Calculated properties

At the r2SCAN+D3(BJ) level, TeSe2 [C2] (uniaxial strain ∥ [010]: -1.6%) shows a computed bandgap of 0.8 eV. According to TPSS, In2BP3 [I-4m2] (uniaxial strain ∥ [001]: -3%) has a volume of 21 Å^3/atom. At the PET-OMat-S (machine-learned potential) level, In7As5Sb2 [I-4m2] shows a polycrystalline shear modulus in the Voigt-Reuss-Hill approximation of 22.10 GPa, an E_Hill of 56.79 GPa, an elastic stiffness constant C11 of 77.28 GPa, an elastic stiffness constant C12 of 19.64 GPa, an elastic stiffness constant C13 of 34.67 GPa and an elastic stiffness constant C33 of 63.11 GPa. According to HISS, fluorite-type LaH2 [Fm-3m] (+3% biaxial strain in the (110) plane, other dimensions held) has an average DOS within approximately ±0.2 eV of the Fermi level of 0.252 states/eV per atom, a ⟨vF⟩ of 6.485 10⁵ m/s, a strain energy per atom of 13.49 meV atom⁻¹ and an average in-plane normal stress (+ tensile, − compressive) of 4.514 GPa. According to BEEF-vdW, Cu2CdSnS2Te2 [Fmm2] has an average DOS within approximately ±0.4 eV of the Fermi level of 0.190 states/eV per atom. At the EAM (force field) level, TaMo4 [I4/m] ((001) plane strained biaxially by +3.6%) (remark: without LO-TO splitting) shows an ω_max(Γ) of 219 cm⁻¹. According to MS2, TiSn2Te6 [P-31m] (remark: doubtful: it includes the strain energy of another functional's geometry) has a formation energy per atom of -0.3 eV per atom. At the PET-OMat-S (machine-learned potential) level, ordered Hg0.25Zn0.5Cd0.25S0.25Se0.75 [Cm] ((001) plane strained biaxially by +0.75%) shows a strain energy per atom of 0.654 meV atom⁻¹ and an average in-plane normal stress (+ tensile, − compressive) of 0.531 GPa. According to PET-MAD-S 1.6 (machine-learned potential), YScCTe [P6_3mc] has a softest optical mode frequency at q = 0 (negative if unstable) of 80.42 cm⁻¹. According to optB86b-vdW, Cu2CdSiSTe3 [Cm] (remark: doubtful: it includes the strain energy of another functional's geometry) has a formation energy per atom of -0.2 eV per atom. According to LDA, RhIr4Al5 [P4/mmm] has an average DOS within approximately ±0.2 eV of the Fermi level of 0.227 states/eV per atom. According to PBEsol, ordered Mg0.6Hg0.4O [R-3m] (remark: doubtful) has a direction-averaged optical dielectric constant of 6.324 and a static refractive index n(0) averaged over directions of 2.515. At the r2SCAN level, Cs2PoI6 [I4/m] ((001) plane strained biaxially by +3%) shows an a of 8.727 Å, a cell parameter along the c axis of 11.64 Å, a density of 4.633 g/cm^3, an average nearest-neighbour interatomic distance of 3.287 Å, a distance from polonium to the closest atom in its first coordination shell of 3.006 Å and a maximum distance from Po to its first-shell neighbors of 3.020 Å. Measurements on unstrained AlAs (F-43m) find a band gap of 2.15 eV (300 K). At the HSE06 level, AlAs (aluminium arsenide) (+2% biaxial (111) strain at constant perpendicular cell length) shows a computed bandgap of 2.2 eV. At the LDA level, MoPt4 [I4/m] shows an average DOS within approximately ±0.4 eV of the Fermi level of 0.902 states/eV per atom. According to r2SCAN, Ca3Ag2Zn2P4 [P-3m1] has a formation energy per atom of -0.8 eV per atom. According to PBEsol, Cd2MgSTe2 [P3m1] has a volume of 31 Å^3/atom. Measurements on Cu2CdSnS4 (I-42m) find a = 5.586 Å (298 K) and a density of 4.766 g/cm³ (tetragonal, X-ray density). At the r2SCAN level, černýite (copper cadmium tin sulphide) shows an a of 5.582 Å, a cell parameter along the c axis of 10.88 Å, a density of 4.765 g/cm^3, an average nearest-neighbour interatomic distance of 2.356 Å, a distance from copper to the closest atom in its first coordination shell of 2.311 Å and a maximum distance from Cu to its first-shell neighbors of 2.311 Å. At the PBEsol level, MoP2 (molybdenum diphosphide) [Cmc2_1] ((100) plane strained biaxially by -2%) shows a softest optical mode frequency at q = 0 (negative if unstable) of 222.9 cm⁻¹. According to HSE06, Sr2Ca2Mg2AsP3 [Cm] (+1.5% shear strain between [001] and [010]) has a computed bandgap of 1.8 eV. Experiment gives MgTe (P63mc) at ambient pressure a volume of 33.00 Å³/atom (diffraction). According to PET-OMat-S (machine-learned potential), MgTe (magnesium telluride) [R3m] (under 2 GPa) has a volume of 33 Å^3/atom. According to r2SCAN, MgZnO2 [P63mc] (at 9 GPa) has a volume of 11 Å^3/atom. According to PET-OMat-S+D3(BJ) (machine-learned potential), SrMgCdH6 [P312] has a formation energy per atom of -0.2 eV per atom. At the optPBE-vdW level, CuHg2GaTeS3 [Cm] shows a volume of 25 Å^3/atom.